DFT-LDA predicts that B2 MnPt (Pm-3m) (remark: not the ground state) has a net moment of 2.08 μB/atom.

MACE-MPA-0 (machine-learned potential) predicts that WVO4 (P-421m) (remark: doubtful: it relaxed to a cell whose proportions differ from the given one's by over 8%) has a lowest optical phonon at the zone centre (negative if imaginary) of 129.4 cm⁻¹.

GGA-PBE predicts that BiAl3O6 (bismuth aluminum oxide) (R3) has a lowest optical phonon at the zone centre (negative if imaginary) of 125.3 cm⁻¹.

GGA-PBE predicts that BeSc3PS4 (P-43m) has an elastic constant C44 of 47.26 GPa.

LDA (VWN) predicts that KCuTiN2 (potassium copper titanium nitride) (P-4m2) has a mean electron mass of 0.45 m_e.

As measured, CsCu2Cl3 (Cmcm) has an optical gap of 4.33 eV (film, 90 K, optical absorption). GGA-PBE gives CsCu2Cl3 (Cmcm) a theoretical band gap of 1.90 eV.

EAM (force field) predicts that the Au-Ag compound Au4Ag (C2/m) (+1.5% uniaxial strain along [010]) has an energy relative to the unstrained cell of 0.965 meV/atom and a uniaxial stress, positive in tension of 1.171 GPa.

PBE+D3 predicts that BiSbSe3 (R3m) has a lowest optical phonon at the zone centre (negative if imaginary) of 48.66 cm⁻¹.

DFT-LDA gives InGaSe2 (P-3m1) (-1.2% biaxial strain in the (0001) plane) a hole mass (harmonic mean over directions) of 0.173 m_e, an energy relative to the unstrained cell of 2.642 meV/atom and a mean in-plane stress, positive in tension of -1.278 GPa.

revTPSS gives cadmium manganite (Fddd) a largest spin moment on one atom of 3.622 μB.

MACE-MPA-0 (machine-learned potential) gives the Ag-Cu-In compound Ag2CuIn (P4/mmm) an energy of formation of 0.03 eV/atom.

DFT-LDA gives the Ni-Al compound Ni2Al (P-3m1) (-1% biaxial strain in the (11-20) plane) a strain normal to the (11-20) plane of 0.740 %.

DFT-LDA gives the Li-Au-Ag-Sn compound Li2AuAgSn2 (P-6m2) (+1% biaxial strain in the (0001) plane) a density of states within about 0.2 eV of the Fermi level of 0.271 states/eV per atom, an energy relative to the unstrained cell of 2.167 meV/atom and a mean in-plane stress, positive in tension of 1.825 GPa.

GGA-PBEsol predicts that NbMo (Cmmm) has a density of states within about 0.2 eV of the Fermi level of 0.606 states/eV per atom and a mean Fermi velocity of 7.884 10⁵ m/s.

In the lab, unstrained SrTiO3 (cubic perovskite, Pm-3m) shows a highest zone-centre phonon of 546.1 cm⁻¹ (single crystal, 300 K, FTIR reflectivity). r2SCAN+D3(BJ) predicts that cubic strontium titanate (+3% uniaxial strain along [001]) (remark: without LO-TO splitting) has a top optical phonon of 542 cm-1.

HSE06@PBE gives a sheet of SnGeSeTe (+1.6% uniaxial strain along a shortest lattice vector, other dimensions held) a theoretical smallest direct gap of 1.030 eV.